Calculated properties

Ag2YF6 (C2/m, no. 12) was studied in r2SCAN shifted to the HSE06 gap, where its refractive index at 589 nm (at 12° from a) equals 0.60, its refractive index at 589 nm (along b) equals 1.54 and its refractive index at 589 nm (at 23° from c) equals 1.72. Within r2SCAN+U shifted to the HSE06 gap, ScNiLiF6 (P42nm, no. 102) is found to have an onset of direct absorption at 1 per μm of 6.64 eV, a theoretical onset above band gap of 0.23 eV, an onset of direct absorption at 10 per μm of 7.50 eV, a direct absorption at 589 nm of 0.00 per μm and an efficiency of an ideal solar cell 0.5 μm thick by direct absorption of 0.0 %. Bi2TlCl7 (P-1, no. 2) was studied in r2SCAN+rVV10 shifted to the HSE06 gap, where its refractive index at long wavelengths equals 2.12, its electronic permittivity equals 4.48, its refractive index at 589 nm equals 2.20, its birefringence at long wavelengths equals 0.033, its birefringence at 589 nm equals 0.036 and its Abbe number equals 19. Within r²SCAN, MoBaO4 (P21/m, no. 11) is found to have a quadrupole coupling size (Mo) of 5.79 MHz and a highest NQR line (Mo) of 1.73 MHz. Measurements on MoBaO4 (I41/a) find a quadrupole coupling of 1.68 MHz (for Mo, for ⁹⁵Mo). Within r²SCAN, Gd2GeO5 (Pnma, no. 62) is found to have a volume of 13.6 Å³ per atom. LiGeTe2 (P-1, no. 2) was studied in r2SCAN+SOC, where its valence spin splitting equals 0.00 meV, its valence spin splitting coefficient α equals 0.00 eV Å, its conduction spin splitting equals 0.00 meV and its conduction spin splitting coefficient α equals 0.00 eV Å. La4Pd3Al (Pmm2) was studied in r²SCAN, where its mean Bader basin volume (La) equals 24.9 Å³, its mean Bader basin volume (Pd) equals 28.9 Å³ and its mean Bader basin volume (Al) equals 26.3 Å³. Sc4C2F3 (P-3m1, no. 164) was studied in r2SCAN+rVV10, where its absorption of a small sphere in water (400 to 700 nm) equals 9.3 μm²/μm³ and its absorption of a small sphere in water (700 to 1350 nm) equals 13 μm²/μm³. Within r²SCAN, ordered HfPdCuIn0.5Al0.5 (P-4m2, no. 115) (remark: metallic, and in good metals electrons carry most of the heat) is found to have a bulk over shear modulus of 3.34, a longitudinal sound speed of 4.46 km/s, a transverse sound speed of 2.06 km/s, a mean sound speed of 2.32 km/s, a Debye temperature of 274 K and a minimum lattice thermal conductivity of 0.75 W/(m K). Zr2BaN3 (Immm, no. 71) was studied in r²SCAN, where its unscreened plasma energy of free electrons equals 3.12 eV, its least unscreened plasma energy over polarisations equals 2.60 eV, its lowest plasmon equals 12.80 eV, its sunlight absorbed by an opaque piece equals 69 %, its daylight through a 10 nm film equals 74 % and its width of hyperbolic range equals 0.00 eV. Within r²SCAN, CuLuBaSe2S (Cmcm, no. 63) is found to have a quadrupole coupling size (Lu) of 222 MHz, a highest NQR line (Lu) of 43.0 MHz, a field gradient Vzz (Cu) of 0.30 ×10²¹ V/m², a field gradient's asymmetry (Cu) of 0.72, a quadrupole coupling size (Cu) of 1.62 MHz and a highest NQR line (Cu) of 0.877 MHz. Within r²SCAN, CsSb4F13 (I-4, no. 82) is found to have a mean Bader basin volume (Cs) of 35.3 Å³, a mean Bader basin volume (Sb) of 18.5 Å³ and a mean Bader basin volume (F) of 15.5 Å³.